{"formula": "orthorhombic ordered Ba0.5Sr0.5AgGe3", "sg": "Amm2, no. 38", "xc": "optB88-vdW", "mean atomic volume [Å^3/atom]": 24.1}
{"formula": "tetragonal CsNaS", "sg": "P42/mmc, no. 131", "expt.": "CsNaS (P4/nmm): volume 30.43 Å³/atom (diffraction)", "xc": "HSE", "mean atomic volume [Å^3/atom]": 36.8}
{"formula": "rhombohedral ordered Sc0.5Al0.5N", "sg": "R-3m, no. 166", "case": "(0001)-plane biaxial strain: +2%", "xc": "r²SCAN", "mean atomic volume [Å^3/atom]": 10.2}
{"formula": "trigonal BaCa2Bi2", "sg": "P-3m1, no. 164", "xc": "GGA-PBEsol", "mean atomic volume [Å^3/atom]": 39.3}
{"formula": "rhombohedral ordered In0.8Ga0.2Sb", "sg": "R3m, no. 160", "xc": "GGA-PBEsol", "mean atomic volume [Å^3/atom]": 33.4}
{"formula": "tetragonal Ti3Fe2Zn", "sg": "P4/mmm, no. 123", "xc": "r²SCAN", "mean atomic volume [Å^3/atom]": 13.5}
{"formula": "rhombohedral ordered Rb0.8Na0.2H", "sg": "R-3m, no. 166", "xc": "PET-MAD-S 1.6+D3(BJ) (machine-learned potential)", "mean atomic volume [Å^3/atom]": 23.2}
{"formula": "Ga5AlP4Sb2", "sg": "Pmm2", "case": "+0.75% biaxial strain in the (001) plane", "xc": "HSE", "mean atomic volume [Å^3/atom]": 23.2}
{"formula": "SrGeS2", "sg": "Pm", "xc": "MS1", "mean atomic volume [Å^3/atom]": 24.0}
{"formula": "thortveitite (Sc2Si2O7)", "sg": "C2/m, no. 12", "case": "+1% axial strain in the [001] direction", "expt.": "unstrained Sc2Si2O7 (C2/m): volume 11.47 Å³/atom (diffraction)", "xc": "GGA-PBEsol", "mean atomic volume [Å^3/atom]": 11.5}
{"formula": "L12 PtCo3", "xc": "WC", "mean atomic volume [Å^3/atom]": 11.8}
{"formula": "orthorhombic LaIrNi", "sg": "Imma, no. 74", "xc": "GGA-PBEsol", "mean atomic volume [Å^3/atom]": 17.1}